Calculated properties

CoPtNi6Si4 (Pm), +1.6% uniaxial strain along [010] by PBE → cell length a 5.094 Å, b 3.780 Å, cell parameter along the c axis 7.206 Å, calculated density 8.598 g/cc, average nearest-neighbor distance ⟨dNN⟩ 2.330 Å, d_min(Co–first shell) 2.312 Å
MgSnTa2O8 (Amm2), -1% biaxial strain in the (010) plane by PBE → longest Ta bond length in the first coordination shell 2.135 Å, εzz (z normal to the (010) plane) 0.749 %
orthorhombic Ba2SrTi3O9 (Amm2) by r2SCAN (remark: doubtful) → hole effective mass (harmonic mean over directions) 1.403 m0
monoclinic Na5LiF6 (C2/m), -1% uniaxial strain along [100] by PBE → average electron effective mass 0.59 m0
orthorhombic NbTi3Si2Ge2 (Pmmm), +1.5% uniaxial strain along [001] by PBE → cell volume per atom 16 Å³ per atom
rhombohedral ordered Ta1.5Nb1.5Pb (R32) by LAK (remark: doubtful: it includes the strain energy of another functional's geometry) → formation energy per atom 0.3 eV per atom
tetragonal FeAu2Ni (P4/mmm) by PBEsol (remark: not the ground state) → total magnetic moment per atom 0.9 μ_B/atom
KLaSn2O6 (Amm2), +1% biaxial strain in the (010) plane by HSE06@PBE → computed Eg (direct) 3.023 eV
cubic gallium arsenide (F-43m), on the lattice of GaP by PET-OMat-S (machine-learned potential) (remark: without LO-TO splitting) → highest phonon wavenumber at q = 0 (without LO–TO splitting) 296 cm⁻¹; vs measured: unstrained GaAs (F-43m): highest zone-centre phonon 269.1 cm⁻¹ (polycrystal, 295 K, micro-Raman)
TiNb5CN5 (P4mm) by PET-OMat-S (machine-learned potential) → bulk modulus B 279 GPa
orthorhombic PdNiSi2 (Pmn21), -4.5% uniaxial strain along [010] by SevenNet-0 (machine-learned potential) (remark: doubtful: it relaxed to a cell whose proportions differ from the given one's by over 8%) → cell volume per atom 14 Å³ per atom
Ba2ZrSnO6 (P4/mmm), +1% biaxial strain in the (001) plane, other dimensions held by PBEsol → ΔE vs. the undeformed cell 3.018 meV/atom, average in-plane normal stress (+ tensile, − compressive) 3.596 GPa
orthorhombic Al3As2Sb (Imm2), -2% biaxial strain in the (001) plane by HSE06@PBE → computed bandgap 1.5 eV
hexagonal Li4CuAsF3 (P6/mmm), at 4.5 GPa by TPSS → DOS within ~0.2 eV of EF 0.432 states/eV per atom
orthorhombic CoRu (Pmm2) by PBEsol → cell volume per atom 12 Å³ per atom
cubic KTO (Pm-3m) by r2SCAN → computed bandgap 2.6 eV; vs measured: band gap 3.6 eV (powder, diffuse reflectance absorption spectroscopy)